Simulation summary

Calculations on trigonal ordered GaAs<sub>0.75</sub>Sb<sub>0.25</sub> (space group #156) with r2SCAN meta-GGA yield an a-axis length of 4.079 Å, a c of 13.47 Å, a D<sub>calc</sub> of 5.351 g/cm3 and an average distance from each atom to its closest neighbor of 2.480 Å.
With HSE06 hybrid DFT, we obtain for Al3PSb2 (space group I-4m2) (-4.5% biaxial strain in the (001) plane) a calculated band gap of 1.17 eV.
With Tersoff (force field), we obtain for cubic BeO (space group #216) a V/N of 7.4 Å3/atom. When BeO (P63mc) is measured, the volume is 6.90 Å³/atom (diffraction).
With optB86b-vdW, we obtain for L12 PtPd<sub>3</sub> (-2% (001) biaxial strain) (remark: without LO-TO splitting) a highest-frequency Γ mode without LO–TO splitting of 228 cm^-1.
With r2SCAN meta-GGA, we obtain for hexagonal CaAu<sub>2</sub>Al (space group #194) a density of states N(E) averaged over approximately E<sub>F</sub> ± 0.2 eV of 0.337 states/eV per atom.
With r2SCAN meta-GGA, we obtain for hexagonal Y<sub>2</sub>O<sub>3</sub> (space group #164) (+0.8% (0001) biaxial strain) a calculated band gap of 4.63 eV. Experiment gives unstrained Y2O3 (Ia-3) a band gap of 5.6 eV (approximate).
With DFT-LDA, we obtain for hexagonal HfPtGe (space group #189) a density of states N(E) averaged over approximately E<sub>F</sub> ± 0.2 eV of 0.361 states/eV per atom.
Calculations on NbCu2 (space group P6/mmm) with HISS+SOC yield a density of states N(E) averaged over approximately E<sub>F</sub> ± 0.2 eV of 0.175 states/eV per atom and a ⟨v<sub>F</sub>⟩ of 7.314 10⁵ m/s.
Calculations on Zr3In2Ga (space group P4/mmm) with PET-OMat-S (machine-learned potential) (remark: without LO-TO splitting) yield a highest-frequency Γ mode without LO–TO splitting of 207 cm^-1.
Calculations on tetragonal Fr<sub>2</sub>MoOCl<sub>5</sub> (space group #107) with TPSS (remark: doubtful: it includes the strain energy of another functional's geometry) yield an E<sub>form</sub> of -1.62 eV/atom.
Calculations on orthorhombic ordered Mg<sub>0.25</sub>Hg<sub>0.25</sub>Zn<sub>0.5</sub>O (space group #25) with DD-RSH-CAM yield a calculated band gap of 2.29 eV.
Calculations on hexagonal PtCo<sub>2</sub>Cu<sub>3</sub> (space group #187) with DFT (PBEsol) yield a v<sub>t</sub> (polycrystal) of 2.597 km s⁻¹ and a θ<sub>D</sub> from the mean sound velocity of 379.0 K.
Calculations on Ru2Pt (space group P-6m2) with rSCAN (remark: doubtful: it includes the strain energy of another functional's geometry) yield an E<sub>form</sub> of 0.05 eV/atom.
With DFT (PBEsol), we obtain for cubic Ti<sub>3</sub>W<sub>5</sub> (space group #229) a B<sub>0</sub> of 235 GPa.
Calculations on BaAuSeF (space group P4/nmm) with DFT (PBEsol) yield an E<sub>form</sub> of -1.92 eV/atom.
Calculations on LiNbO3-type MgSiO<sub>3</sub> with r2SCAN meta-GGA (remark: without LO-TO splitting) yield a highest-frequency Γ mode without LO–TO splitting of 859 cm^-1. In the lab, MgSiO3 (R-3) shows a highest zone-centre phonon of 802 cm⁻¹ (powder, 293 K, Raman spectroscopy).
Calculations on tetragonal TiNbAu (space group #129) (at a pressure of 4 GPa) with HSE06 hybrid DFT yield a V/N of 16.7 Å3/atom.
Calculations on hexagonal BaPd<sub>2</sub> (space group #191) with PET-OMat-S (machine-learned potential) yield a minimum optical phonon frequency ω<sub>min</sub> at the Γ point (imaginary modes negative) of 70.59 cm^-1.
With MACE-MPA-0 (machine-learned potential), we obtain for NaAsTi2O6 (space group C2/m) a V/N of 14.2 Å3/atom.
With HSE12s, we obtain for monoclinic ordered MgSb<sub>1.5</sub>As<sub>0.5</sub> (space group #5) (remark: doubtful) a hole eff. mass (directional harmonic avg.) of 0.224 mₑ.
Calculations on cubic MgYNi<sub>4</sub> (space group #216) with HSE06 hybrid DFT (remark: without LO-TO splitting) yield a highest-frequency Γ mode without LO–TO splitting of 304 cm^-1.
Calculations on orthorhombic In<sub>4</sub>NP<sub>3</sub> (space group #25) with HSE03+SOC yield a V/N of 22.8 Å3/atom.
With DFT (PBEsol), we obtain for trigonal ordered Sn<sub>2</sub>ZnS<sub>1.5</sub>Se<sub>1.5</sub> (space group #156) (in the unit cell of Hg<sub>4</sub>Zn<sub>2</sub>S<sub>3</sub>Se<sub>3</sub>) (remark: without LO-TO splitting) a highest-frequency Γ mode without LO–TO splitting of 308 cm^-1.
Calculations on tetragonal AgHg<sub>2</sub>AlTe<sub>4</sub> (space group #121) with PET-OMat-S+D3(BJ) (machine-learned potential) yield a V/N of 32.5 Å3/atom.
With DFT (PBEsol), we obtain for cubic VFe<sub>2</sub>Si (space group #225) (at a pressure of 7.5 GPa) a net magnetization of 0.19 Bohr magnetons per atom.
Calculations on tetragonal Ca<sub>2</sub>HfS<sub>4</sub> (space group #139) with r2SCAN meta-GGA yield a V/N of 24.4 Å3/atom.
With SOGGA, we obtain for Hf4PtZn (space group P4/mmm) a calculated band gap of 0.00 eV.
With DFT-LDA, we obtain for half-Heusler ZrPdSn a V/N of 20.3 Å3/atom. In the lab, it shows a volume of 21.05 Å³/atom (diffraction).
With r2SCAN meta-GGA, we obtain for rhombohedral ZrTi<sub>2</sub>VN<sub>4</sub> (space group #160) a density of states N(E) averaged over approximately E<sub>F</sub> ± 0.2 eV of 0.496 states/eV per atom.
With DFT (PBEsol), we obtain for Cd2HgMgS4 (space group Pmm2) a minimum optical phonon frequency ω<sub>min</sub> at the Γ point (imaginary modes negative) of 32.02 cm^-1.
Calculations on monoclinic Zn<sub>2</sub>GeSeS<sub>3</sub> (space group #8) with HSE06 hybrid DFT yield a V/N of 22.5 Å3/atom.
With DFT (PBEsol), we obtain for Pd5GeSi4 (space group P4/mmm) (on the lattice of Ru5GeSi4) an ab-plane electron-phonon resistivity at 300 K of 10.63 μΩ-cm, a ρ<sub>c</sub> (phonon-limited, 300 K) of 14.73 μΩ-cm, an electron-phonon interaction constant lambda of 0.442 and an electron mean free path (EMFP) at 300 K of 8.762 nm.